formula, symmetry, system, theory, remark, result, observed
(11-20)-oriented KYS2 surface, #166, thickness t = 6.1 Å, HSE06@PBE, -, theoretical band gap 3.05 eV, "KYS2 (R-3m): band gap = 4.01 eV (doped, band edge in photoluminescence excitation)"
GaS, #166, "free-standing 2D crystal, 1-layer-thick film", PBE+D3(BJ), -, formation energy from the elements -0.68 eV atom⁻¹, -
Nb2WCN2, #156, "neutral V_C, 24-atom simulation cell, with respect to the elemental phases", PBE, -, formation enthalpy 3.11 eV, -
iridarsenite (IrAs2), -, "(001) surface, thickness t = 11.4 Å", PBE, -, work function φ 4.70 eV, -
PbVSe3, #194, -, PET-OMat-S (machine-learned potential), -, formation energy from the elements -0.44 eV atom⁻¹, -
ordered Al0.25In0.75P, #215, -, MS2, doubtful: it includes the strain energy of another functional's geometry, excess enthalpy over a mechanical mixture of F-43m AlP and F-43m InP 10.01 meV atom⁻¹, -
K3RbNi2O4, #38, -, r2SCAN, doubtful: it includes the strain energy of another functional's geometry, formation energy from the elements -1.31 eV atom⁻¹, -
ScVAs2Br2, #6, "free-standing 2D crystal, 1-layer-thick film", LDA, doubtful, conduction band minimum below the vacuum level 4.64 eV, -
ScGe2SbS5, P3m1, "sheet, 1 layer", r2SCAN+rVV10, -, orientationally averaged effective hole mass (harmonic average) 0.473 m0, -
AuCuSn8, C222, "(010) surface, 5.8 Å film", r2SCAN, doubtful: it includes the strain energy of another functional's geometry, γ_surf 0.35 J m-2, -
AlB2N2P, #44, "neutral V_B (next to 4 N), 30-atom simulation cell", PBEsol, -, mean radial shift ⟨Δr⟩ of the defect's first neighbours (negative if inward) 0.388 angstrom; displacement d_max of the most displaced host atom 0.443 angstrom, -
InAlAsBi, #160, "Ge_As, 1 out of 7", PBE+D3(BJ), -, theoretical energy of the lowest unoccupied state relative to the highest occupied state 0.000 eV, -
Zn5Se4Te, I-4m2, "(100) surface, 4.1 Å film", PBE, -, average nearest-neighbor distance 2.420 angstrom; distance between the top and bottom atomic planes of the slab 3.021 angstrom; shortest interatomic distance 2.392 angstrom, -
HfZr3N4, C2/m, "neutral Zr vacancy (site 1 of 3), 32-atom cell, from the pure elements", LDA, doubtful: it includes the strain energy of another functional's geometry, formation enthalpy 3.60 eV, -
SiO2, -, "(0001) slab, thickness t ≈ 7 Å", HSE06@PBE, -, IP 9.84 eV, -
θ-CuGa2, P4/mmm, "Pt substituting for Cu, under -0.75% of biaxial strain in the (001) plane, 12.5% Pt", WC, -, N(E) within ~0.4 eV of EF 0.266 states/eV per atom, -
CoNiSi, #216, -, PBE, -, N(E) within ~0.2 eV of EF 1.504 states/eV per atom; Fermi velocity averaged over the Fermi surface 1.987 10⁵ m/s; spin polarization near the Fermi level -62.57 %; highest spin magnetic moment among all atomic sites 1.164 μB, -
In2AlGaO6, #146, "Zn_In (site 2 of 2), x_Zn = 25%", PBEsol, -, lattice parameter a 5.164 angstrom; lattice parameter c 13.56 angstrom; average distance from the dopant site to its 6 nearest neighbors 2.113 angstrom; relative change in volume per atom -1.974 %, -
MnTe2, #205, -, PBE, -, net magnetization 1.04 μB per atom, -
rhombohedral MoSe2, -, "free-standing 2D crystal, 4L", rVV10, -, effective mass of electrons 0.73 m0, -
BaSrZrSnO6, #47, -, MACE-MPA-0+D3(BJ) (machine-learned potential), -, maximum zone-centre vibrational frequency of the computational cell 741.4 1/cm, -
Si2CGe, #160, "neutral C_Ge (site 1 of 2), 32-atom simulation cell", PBE, -, mean radial shift ⟨Δr⟩ of the defect's first neighbours (negative if inward) -0.389 angstrom; displacement d_max of the most displaced host atom 0.948 angstrom, -
CaHfIrZn, F-43m, "(110) surface, 4.7 Å film", PBEsol, -, γ_surf 0.83 J m-2, -
Hg2MgSTe2, #44, -, PET-MAD-S 1.6+D3(BJ) (machine-learned potential), -, V/N 30.6 Å³/atom, -
Au2CuSn3, P63/mcm, "Ag substituting for Cu, 16.7% Ag", PBEsol, -, lattice parameter a 7.385 angstrom; lattice parameter c 5.404 angstrom; average distance from the dopant site to its 8 nearest neighbors 2.775 angstrom; relative change in volume per atom 1.084 %, -
ordered CdS0.2Te0.8, #160, -, PBE, -, V/N 34.3 Å³/atom, -
(100)-oriented Li4Mg surface, #12, thickness t = 6.8 Å, PBE, -, work function φ 3.08 eV, -
NiAl, -, "(110) slab, ~12 Å thick, outermost Al replaced by Sn", r2SCAN, -, N(E) within ~0.2 eV of EF 0.487 states/eV per atom, -
Ge5Sn, I-4m2, "In substituting for Sn, 1 in 5", r2SCAN, -, N(E) within ~0.4 eV of EF 0.127 states/eV per atom, -
α-PbO2-type TiO2, -, "neutral V_O, 24-atom simulation cell", PBEsol, -, mean radial shift ⟨Δr⟩ of the defect's first neighbours (negative if inward) 0.108 angstrom; displacement d_max of the most displaced host atom 0.261 angstrom, -
Fe2RhCo, P4/mmm, "(110) surface, 4.1 Å film", PW91, -, net magnetization 2.19 μB per atom, -
(11-20)-oriented ordered Ta0.5Nb0.5C surface, #187, thickness t = 6.1 Å, PBE, -, N(E) within ~0.2 eV of EF 0.410 states/eV per atom, -